* CaRuO₄ (space group I4₁): r2SCAN meta-GGA lattice constant a 5.194 Å, lattice constant c 11.46 Å
* TiPt₄Ni₃Si₈ (space group Pm), Co_{Pt} (site 2 of 4), substitution level 1/8: HSE06 hybrid DFT (remark: doubtful: it includes the strain energy of another functional's geometry) substitution energy 1.23 eV
* HfTi₂NbN₄ (space group Cmmm), S_{N} (next to 2 Hf, 2 Nb and 2 Ti), substitution level 1/16: DFT (PBEsol) density of states within about 0.4 eV of the Fermi level 0.388 states/eV per atom
* Sr₃TaAl₂O₉ (space group P3̄m1), Ba_{Sr} (site 2 of 2), substitution level 1/9: HSE06 hybrid DFT density of states within about 0.4 eV of the Fermi level 0.301 states/eV per atom
* (112̄0)-oriented Ni₃CuAl₃ surface (space group R3m), 6.7 Å thin film: r2SCAN meta-GGA work function 4.35 eV
* MgZrRh (space group Pnma), (010) surface, 9.4 Å film: r2SCAN+SOC work function 3.88 eV
* IrSnSe (space group P2₁/c), P_{Sn}, substitution level 1/12: r2SCAN meta-GGA lattice constant a 6.409 Å, lattice constant b 6.342 Å, lattice constant c 6.444 Å, mean distance from the doped site to its 4 nearest neighbours 2.481 Å, change in volume per atom -1.129 %
* rhombohedral molybdenum diboride, Br_{B} (site 1 of 2), substitution level 1/16: HSE06 hybrid DFT substitution energy 6.26 eV
* Pt₂Cu (space group P3m1), neutral Va_{Pt} (site 1 of 4), Pt-rich limit, 36-atom supercell: r2SCAN+SOC (remark: doubtful: it includes the strain energy of another functional's geometry) defect formation energy 1.33 eV
* MnZnGa₂ (space group P4/mmm), Mg_{Mn}, substitution level 1/8: HSE06 hybrid DFT density of states within about 0.4 eV of the Fermi level 0.230 states/eV per atom, spin polarisation near the Fermi level 5.63 %, net spin moment of the cell 4.087 μB, largest spin moment on one atom 4.182 μB
* Ca4Mg3 (space group I4/mmm): MACE-MPA-0 (machine-learned potential) volume 33.1 Å³ per atom
* In₄NP₂As (space group Pmm2), S_{N}, substitution level 1/4: r2SCAN+D3(BJ) density of states within about 0.4 eV of the Fermi level 0.107 states/eV per atom
* Ag₂WSe₄, Ta_{W} in a sheet, substitution level 1/4: rev-vdW-DF2 (remark: doubtful) net spin moment of the cell 0.499 μB, largest spin moment on one atom 0.048 μB
* YPdNiIn, (110) thin film, ~9 Å thick, outermost In replaced by Pb: optB88-vdW work function 3.53 eV
* Ru₆TaMo₅Ni₄ (space group Fmm2): r2SCAN+rVV10 (remark: doubtful: it includes the strain energy of another functional's geometry) energy of mixing from Ru3Mo3Ni2 and Ru3Ta3Ni2 in the P4mm structure -6.322 meV/atom
* (001)-oriented Sc₂Ti₂Sn₂N surface (space group I4/mmm), 7.4 Å thin film: HSE06 hybrid DFT (remark: doubtful) work function 3.57 eV
* Zr₃Pt₄ (space group R3̄), Al_{Pt} (site 1 of 3), substitution level 1/16: r2SCAN meta-GGA lattice constant a 12.70 Å, lattice constant c 5.489 Å, mean distance from the doped site to its 8 nearest neighbours 2.819 Å, change in volume per atom 0.317 %
* (110)-oriented AgP₃O₈ surface (space group C2/m), 4.1 Å thin film: DFT-LDA electron affinity 3.87 eV
* (101)-oriented ordered PbS₀.₅Se₀.₅ surface (space group P4/nmm), 12.3 Å thin film: HSE06 hybrid DFT calculated band gap 1.27 eV [experimental value: bulk PbS0.5Se0.5 (alloy, Fm-3m): band gap 0.33 eV (300 K)]
* (001)-oriented Pd₈Al surface (space group I4/mmm), 5.8 Å thin film: SG4 work function 4.86 eV
* Sn7Ge2Si5 (space group Imm2), Al substituting for Sn (site 6 of 7), 1 in 14: WC (remark: doubtful: it includes the strain energy of another functional's geometry) substitution energy 0.01 eV
* Ti₆Ni₇ (space group R3̄m), neutral Va_{Ni} (6-fold site), Ti-rich limit, 52-atom supercell: GAM (remark: doubtful: it includes the strain energy of another functional's geometry) defect formation energy 2.21 eV
* Co₄NiAl₃ (space group Cmmm): SevenNet-0 (machine-learned potential) volume 11.5 Å³ per atom
* CdSn₃Zn₂O₆ (space group Pm), neutral Va_{Sn} (site 1 of 3), 24 atoms/cell: HSE06+D3 mean outward shift of the defect site's first shell of neighbours 0.313 Å, largest shift of a host atom 0.786 Å